ordered MgSn<sub>0.5</sub>Ge<sub>0.5</sub>As<sub>2</sub> (I-4) / PET-MAD-S 1.6 (machine-learned potential) / atomic volume: 26.3 A^3/atom
YAu<sub>2</sub>Ge<sub>2</sub> (I4/mmm), 3 GPa / DFT-HSE06 / atomic volume: 19.2 A^3/atom
Ba<sub>2</sub>SrZn (P4/mmm) / rMS-RPBEl / atomic volume: 48.6 A^3/atom
germane (I-43m) / SevenNet-0+D3(BJ) (machine-learned potential) / atomic volume: 13.4 A^3/atom
ordered LaSb<sub>0.2</sub>P<sub>0.8</sub> (Immm) / MACE-MPA-0 (machine-learned potential) / atomic volume: 29.2 A^3/atom
magnesium metasilicate post-perovskite, ε_[010] = +2%, uniaxial / WC / atomic volume: 8.4 A^3/atom [measured: unstrained MgSiO3 (Pbca): volume 10.40 Å³/atom (diffraction)]
ordered Cd<sub>0.5</sub>Hg<sub>0.5</sub>S (P3m1), (0001) biaxial strain, ε = +2.4% / DFT-PBEsol / atomic volume: 25.8 A^3/atom
RuSi<sub>2</sub> (I4/mcm) / DFT-r2SCAN / atomic volume: 14.0 A^3/atom